Simulation summary

At the r2SCAN+SOC level, hexagonal ordered Sc₂In₀.₅Al₀.₅ [P6̄m2] shows a formation energy per atom of -0.44 eV per atom.

According to HSE, inverse Heusler Mn2CoSi [F-43m] (remark: doubtful; without LO-TO splitting) has a highest phonon wavenumber at q = 0 (without LO–TO splitting) of 310 1/cm.

At the mBEEF level, monoclinic Zr₃TiSe₂Te₆ [P2/m] (+2% biaxial strain in the (001) plane, other dimensions held) shows a DOS within ~0.4 eV of EF of 0.288 states/eV per atom.

At the HISS level, monoclinic ordered Pd₄Sn₀.₅Ge₀.₅ [C2/m] shows a DOS within ~0.4 eV of EF of 0.272 states/eV per atom and an alloy formation enthalpy from the Cmmm parent compounds Pd₄Sn and Pd₄Ge of 12.19 meV atom⁻¹.

At the rev-vdW-DF2 level, trigonal lithium oxide Li₂O [P3̄m1] (remark: without LO-TO splitting) shows a highest phonon wavenumber at q = 0 (without LO–TO splitting) of 528 1/cm. In the lab, Li2O (antifluorite, Fm-3m) shows a highest zone-centre phonon of 520 cm⁻¹ (powder, Raman spectroscopy).

At the B3LYP level, cubic francium cesium lead fluoride FrCsPb₂F₆ [Fm3̄m] (-2.4% biaxial strain in the (111) plane, other dimensions held) shows a computed direct gap Eg,dir of 4.264 eV, a strain energy Es of 7.992 meV atom⁻¹ and a direction-averaged in-plane stress σip (positive for tension) of -2.355 GPa.

According to MACE-MPA-0 (machine-learned potential), trigonal Sn₃Ge₈Si [P3m1] has a lowest optical phonon frequency at Γ (imaginary shown as negative) of 34.01 1/cm.

According to GGA-PBEsol, hexagonal TiHfCAs [P6₃mc] has a lowest optical phonon frequency at Γ (imaginary shown as negative) of 84.51 1/cm, a ρab (phonon-limited, 300 K) of 48.22 μΩ-cm, a phonon-limited resistivity along the c axis at 300 K of 38.79 μΩ-cm, an electron-phonon coupling parameter of 0.825 and a 300 K electron mean free path of 3.049 nm.

According to DFT-LDA, Ta3VRh4 [I4/mmm] has a V/N of 14.6 Å^3/atom.

At the r²SCAN level, monoclinic barium rhenium hydride Ba₂ReH₇ [Cm] (-1.6% biaxial strain in the (001) plane) (remark: without LO-TO splitting) shows a highest phonon wavenumber at q = 0 (without LO–TO splitting) of 2022 1/cm.

According to GGA-PBEsol, tetragonal cadmium zinc sulfide CdZn₂S₃ [I4̄m2] has a lowest optical phonon frequency at Γ (imaginary shown as negative) of 60.02 1/cm, a mean κ_lat (T = 300 K) of 13.10 W/m·K, a lattice thermal conductivity κ⊥ (normal to c) at 300 K of 14.45 W/m·K and a mean phonon thermal conductivity κph at 300 K, excluding phonon-isotope scattering of 13.99 W/m·K.

At the r2SCAN+rVV10 level, hexagonal HfWSe₂Te₂ [P6̄m2] shows a lowest optical phonon frequency at Γ (imaginary shown as negative) of 18.27 1/cm.